Calculations on SnC₂O₆ (C222, No. 21) with HSE06@PBE yield a calculated min. direct gap of 4.278 eV. Calculations on potassium copper antimonide (K₅CuSb₂) (R-3m, No. 166) (under biaxial strain of +2.4% in the (0001) plane) with vdW-DF-cx yield a calculated min. direct gap of 0.984 eV. Calculations on ordered Sc₀.₅Ga₀.₅N (R-3m, No. 166) with DFT-LDA yield a calculated min. direct gap of 2.785 eV. Calculations on In3GaS6 (R3) (+1.5% biaxial strain in the (0001) plane) with revTPSS yield a calculated min. direct gap of 0.666 eV. Calculations on YGe₂NbO₈ (I-4, No. 82) (under uniaxial strain of +1% in the [100] direction) with GGA-PBE yield a calculated min. direct gap of 2.919 eV. Calculations on silver cadmium aluminum sulfide (AgCd₂AlS₄) (Pmn2₁, No. 31) (under biaxial strain of +1% in the (001) plane) with HSE06@PBE yield a calculated min. direct gap of 2.592 eV. In experiments on In0.5Ga0.5P (alloy, F-43m), the band gap is 1.9 eV (298 K, direct, disordered, lattice-matched to GaAs, spectroscopic ellipsometry). With HSE06@PBE, we obtain for ordered In₀.₅Ga₀.₅P (P3m1, No. 156) a calculated min. direct gap of 1.281 eV. Calculations on SnSi₅C₆ (P3m1, No. 156) (-4.5% biaxial strain in (0001), no Poisson relaxation) with GGA-PBE yield a calculated min. direct gap of 1.722 eV. Calculations on magnesium mercury oxide (Mg₅HgO₆) (P2/m, No. 10) with HSE06@PBE yield a calculated min. direct gap of 2.979 eV. As measured, PbHfO3 (perovskite, Pbam) at ambient pressure has a band gap of 3.4 eV (optical measurement). Calculations on lead hafnium oxide (PbHfO₃) (P4mm, No. 99) (at 4 GPa) with r²SCAN yield a calculated min. direct gap of 3.041 eV. With PBE0@PBE, we obtain for ordered AlSe₀.₅S₀.₅ (P-3m1, No. 164) (cell parameters taken from Ga₂SeS) a calculated min. direct gap of 3.713 eV. With GGA-PBEsol, we obtain for HfSiO4 (F-43m) (-2.4% uniaxial strain along [111]) a calculated min. direct gap of 4.892 eV. With HSE03, we obtain for scandium yttrium aluminum nitride (Sc₄YAlN₆) (C2, No. 5) a calculated min. direct gap of 1.995 eV. Calculations on ordered Cd₀.₅Zn₀.₅Te (P3m1, No. 156) with BLYP yield a calculated min. direct gap of 0.722 eV. Experiment gives Cd0.5Zn0.5S0.5Se0.5 (wurtzite, P63mc) a band gap of 2.45 eV (film, 300 K, optical transmission). Calculations on CdZnSSe (P-6m2, No. 187) with DFT-LDA yield a calculated min. direct gap of 0.967 eV. With HSE06@PBE, we obtain for mercury bismuth aluminum telluride (HgBiAlTe₄) (I-4, No. 82) a calculated min. direct gap of 1.303 eV. Calculations on NaNO₃ (R3m, No. 160) with GW (G₀W₀@PBE) yield a calculated min. direct gap of 6.819 eV. With GGA-PBEsol, we obtain for CdSn₂GeO₄ (Cm, No. 8) (cell parameters taken from ZnSn₂GeO₄) a calculated min. direct gap of 0.932 eV. With PBE0, we obtain for barium calcium hafnium oxide (BaCaHf₂O₆) (Pmm2, No. 25) (at 6 GPa) a calculated min. direct gap of 6.170 eV. With HSE06@PBE, we obtain for magnesium hafnium zirconium oxide (Mg₂HfZrO₆) (P4/mmm, No. 123) a calculated min. direct gap of 2.168 eV. With HSE06@PBE, we obtain for scheelite-type HfGeO₄ a calculated min. direct gap of 6.318 eV. With GGA-PBEsol, we obtain for indium gallium aluminum oxide (In₂GaAlO₆) (Cm, No. 8) (under biaxial strain of +2% in the (001) plane) a calculated min. direct gap of 1.527 eV. Calculations on Hf2ZrS6 (R-3) with DFT-LDA yield a calculated min. direct gap of 1.354 eV. With GGA-PBEsol, we obtain for InAl₂P₂As (Imm2, No. 44) (cell parameters taken from GaAl₂P₂As) a calculated min. direct gap of 1.012 eV. Calculations on Ga2Al2AsP3 (Fmm2) (+1% uniaxial strain along [010]) with GW (G₀W₀@PBE) yield a calculated min. direct gap of 2.109 eV. With RPBE, we obtain for rhombohedral GeTe a calculated min. direct gap of 0.847 eV. Calculations on barium lead tin oxide (BaPbSn₂O₆) (P4/mmm, No. 123) (uniaxially strained by +1% along [001], zero transverse strain) with PBE0 yield a calculated min. direct gap of 4.047 eV. With HSE, we obtain for Cs₂NaSbCl₆ double perovskite (Fm-3m, No. 225) a calculated min. direct gap of 4.082 eV. Calculations on magnesium zinc scandium oxide (MgZnSc₄O₈) (F-43m, No. 216) with GGA-PBE yield a calculated min. direct gap of 3.645 eV. With HSE06@PBE, we obtain for ordered MoS₁.₅Te₀.₅ (P3m1, No. 156) (under biaxial strain of -1.5% in the (0001) plane) a calculated min. direct gap of 1.556 eV. Calculations on zinc tin oxide (ZnSn₃O₄) (P4mm, No. 99) with PBE0 yield a calculated min. direct gap of 2.996 eV. With RPBE, we obtain for ordered Al₀.₅Ga₀.₅N (R3m, No. 160) a calculated min. direct gap of 2.627 eV.